First-principles data

We ran r2SCAN on CaNaP (Pnma) and found that its mean atomic volume is 22.7 A^3/atom.

When FeCaO2 (I41/amd) is calculated with r²SCAN+U (remark: the magnetic order is undecided), the magnetic moment is 1.00 μB/atom.

When MgAs2O6 (P-31m) is calculated with PBE, the magnetic moment is 0.00 μB/atom.

When Fe2SrBaO4 (I-42m) is calculated with r²SCAN+U+rVV10, the ΔH_f is -2.26 eV per atom.

We ran r2SCAN on epsilon-InAu3 and found that its magnetic moment is 0.00 μB/atom.

When Fe4YBaO7 (P1) is calculated with r²SCAN+U, the mean atomic volume is 13.9 A^3/atom.

We ran r2SCAN on lead metastannate (P-31m) and found that its calculated E_g is 3.38 eV. Experimentally, PbSnO3 (Fd-3m) has a band gap of 2.8 eV (powder, UV-vis diffuse reflectance).

When Re2CeO7 (Cmcm) is calculated with r²SCAN+U, the ΔH_f is -2.24 eV per atom.

When BaSn2 (P-3m1) is calculated with LDA, the ΔH_f is -0.66 eV per atom.

When perovskite FeTiO3 (Pnma) is calculated with r²SCANh, the ΔH_f is -2.57 eV per atom. Experiment gives FeTiO3 (trigonal, R-3) a formation enthalpy of -1235 kJ/mol, or -2.56 eV/atom (298 K).

We ran PBE on Ca2YNbO6 (P21/c) and found that its volumetric mass density is 4.46 g/cm³, its decomposition energy ΔE_d (compound minus competing phases) is 14 meV per atom and its cohesion energy is 6.48 eV per atom.

We ran HSE06 on BaBiO2I (C2/m) and found that its calculated E_g is 4.20 eV.

We ran r²SCAN+rVV10 on AgCsBr2 (I-4m2) and found that its volumetric mass density is 4.93 g/cm³, its decomposition energy ΔE_d (compound minus competing phases) is 24 meV per atom and its cohesion energy is 2.96 eV per atom.

When Hf4Cs2O9 (C2/m) is calculated with r²SCANh, the calculated E_g is 5.78 eV.

When CsMoSe2 (Immm) is calculated with r2SCAN, the ΔH_f is -0.84 eV per atom.

When tetragonal Nb4N3 is calculated with r2SCAN, the magnetic moment is 0.00 μB/atom.

When Hf3In4O12 (P-1) is calculated with r2SCAN, the ΔH_f is -2.72 eV per atom.

We ran PBE on ReO3-type aluminium trifluoride and found that its ΔH_f is -3.52 eV per atom. Measurements on AlF3 (R-3c) find a formation enthalpy of -1504 kJ/mol (298 K).

When RuTiPbNaO6 (Cm) is calculated with r²SCAN+rVV10, the volumetric mass density is 6.84 g/cm³ and the cohesion energy is 5.29 eV per atom.

We ran r²SCAN+rVV10 on AgNa2Cl3 (P-3m1) and found that its magnetic moment is 0.00 μB/atom.

We ran AFQMC on cohesion (with the RPA's size correction) on barium disulfide (C2/c) and found that its auxiliary-field QMC cohesive energy E_coh is 4.31 eV per atom and its relative correlation contribution to the cohesive energy is 36 %.

We ran r2SCAN on Na5O6 (I-4m2) and found that its mean atomic volume is 12.7 A^3/atom.

We ran the learned potential PET-OMATPES (at r²SCAN+U+rVV10's structures) on Fe5O3Br9 (Cm) and found that its MLIP energy relative to the mixture or to the other trial is 106 meV per atom and its MLIP pressure at the DFT cell is 1.2 GPa.

We ran PBE on Sn3La5 (I4/mcm) (ISPIN = 1) and found that its volumetric mass density is 6.67 g/cm³, its cohesion energy is 4.54 eV per atom and its density of states at the Fermi level is 1.37 per eV per atom.